DFT results

## FePSe3 (R-3, rhombohedral), 2D form, 3 ML
PBE+D3(BJ) results
remark: doubtful
density of states within about 0.2 eV of the Fermi level: 0.471 states/eV per atom

## MoHf (010) (Cmmm, orthorhombic), 12.3 Å thick film
optB86b-vdW results
work function: 4.18 eV

## bismuth selenide chloride (Pnma, orthorhombic)
PBE results
volume: 34.8 Å³/atom

## ilmenite-type lithium metaarsenate (11-20), 4.8 Å thick film
LDA results
electron affinity: 4.45 eV

## molybdenum(IV) selenide (P21/m, monoclinic)
r2SCAN+D3(BJ) results
formation energy: -0.64 eV/atom
experiment: MoSe2 (P63/mmc): formation enthalpy -234.4 kJ/mol (298 K, fluorine combustion calorimetry)

## NaCl-type holmium monosulfide
PBE results
net magnetic moment: 1.71 μB/atom

## CdPbSSe (R3m, rhombohedral), In_Pb defect, on 1 of 7 sublattice sites
PBE+D3(BJ) results
remark: doubtful: it includes the strain energy of another functional's geometry
substitution energy: 0.43 eV

## Al2SiO5 (001) (Cmcm, orthorhombic), 9.1 Å thick film
HSE06@PBE results
theoretical band gap: 7.11 eV
experiment: bulk Al2SiO5 (Pnma): band gap 9.1 eV (single crystal, XPS valence edge plus core-level electron energy loss onset)

## CdHfO3 (Cm), neutral H interstitial, 30-atom cell, from the pure elements
MACE-MPA-0 (machine-learned potential) results
formation energy: 0.35 eV

## BiSbSe3 (R3m, rhombohedral), 2D form, 2 ML
HSE06@PBE results
remark: doubtful
ionization energy: 5.45 eV

## ordered Ga0.2Al0.8As (010) (Imm2, orthorhombic), 10.1 Å thick film
SevenNet-0 (machine-learned potential) results
surface energy: 0.60 J/m2

## Al2CaSi2, (11-20)-oriented film, approximately 8 Å thick, with Y on the outermost Ca sites
LDA results
density of states within about 0.2 eV of the Fermi level: 0.472 states/eV per atom

## ordered Ta0.5Nb0.5C (11-20) (P-6m2, hexagonal), 7.4 Å thick film
PET-MAD-S 1.6 (machine-learned potential) results
surface energy: 2.66 J/m2

## elemental bismuth, (0001)-oriented film, approximately 8 Å thick, with Sb on the outermost Bi sites
PBEsol results
remark: doubtful
work function: 4.70 eV

## TaTiSi2 (Cmmm)
revPBE results
theoretical band gap: 0.00 eV

## Zr2ScCN2 (P3m1, trigonal), neutral V_Zr defect (next to 3 C and 3 N), pure-element reservoirs, 24-atom supercell
PBEsol results
formation energy: 7.37 eV